Simulation summary

With DFT (PBEsol), we obtain for intermetallic ScRuZn₅ in P4/mmm (biaxially strained by +2.4% in the (001) plane) a density of states N(E) averaged over approximately E_F ± 0.2 eV of 0.613 states/eV per atom, an energy relative to the unstrained structure of 3.409 meV/atom and a direction-averaged in-plane stress σ_ip (positive for tension) of 1.431 GPa.
With GW (G0W0 from r2SCAN), we obtain for CsInCdCl6 in P312 (on the lattice of CsGaCdCl6) a calculated E_g (direct) of 6.476 eV.
Calculations on intermetallic Sc₃RhCo₂ in I4/mmm (ordered I4/mmm structure with 56% unlike-atom pairs) with rMS-RPBEl (remark: doubtful: the cells may be in different spin or electronic states, so their differences needn't come from the stated change) yield a density of states N(E) averaged over approximately E_F ± 0.4 eV of 0.406 states/eV per atom.
With DFT (PBEsol), we obtain for InS (indium sulfide) in I4/mmm (under an applied pressure of 1.5 GPa) a density of states N(E) averaged over approximately E_F ± 0.2 eV of 0.063 states/eV per atom.
Calculations on thortveitite-type In2Ge2O7 in C2/m (-3.6% biaxial strain in the (100) plane) with DFT (r2SCAN) yield a cell volume per atom of 12.5 Å^3/atom. Measurements on unstrained In2Ge2O7 (C2/m) find a volume of 12.73 Å³/atom (300 K, diffraction).
With SCAN, we obtain for Fe3Ge in Pm-3n (remark: doubtful: it includes the strain energy of another functional's geometry) an E_form of -0.15 eV per atom.
Calculations on Ga2Al2As3Sb in P3m1 with HISS yield a lowest zone-center optical phonon frequency (negative if imaginary) of 48.49 1/cm.
Calculations on BaZrF6 in Fm-3m (-2.25% biaxial strain in the (110) plane) with WC yield a calculated E_g (direct) of 7.107 eV.
Calculations on PbSiO₃ in Pm3̄m with WC yield an E_form of -1.89 eV per atom. Experiment gives PbSiO3 (alamosite, P2/c) a formation enthalpy of -273.83 kcal/mol.
Calculations on theta-Al₂O₃ (uniaxial strain ε = +2.4% along [100]) with BEEF-vdW yield a m_e* of 0.38 m₀.
With PBEsol+SOC, we obtain for ScCu₅Sb (scandium copper antimonide) in P4/mmm a cell volume per atom of 15.3 Å^3/atom.
With DFT (r2SCAN), we obtain for intermetallic La₃Ru₂Sn₃ in C2/m an E_form of -0.68 eV per atom.
Calculations on beta-acetonitrile (C2H3N) in Cmc21 with HSE06+D3 (remark: doubtful: two programs disagree under rVV10) yield a lattice constant a of 6.003 Å. Experiment gives C2H3N (Cmc21) a = 6.187, b = 5.282, c = 7.887 Å (206 K, diffraction, on the paper's own axes).
With LAK, we obtain for PdAs2O6 in P-31m (+0.5% biaxial strain in the (10-10) plane) a density of states N(E) averaged over approximately E_F ± 0.2 eV of 0.453 states/eV per atom.
With DFT (LDA), we obtain for SrIn₂O₄ (strontium indium oxide) in C2/m (with the lattice vectors of SrBi₂O₄) a m_e* of 0.23 m₀.
With hybrid DFT (HSE06), we obtain for A15 Mo3Pt in Pm-3n a density of states N(E) averaged over approximately E_F ± 0.2 eV of 0.554 states/eV per atom.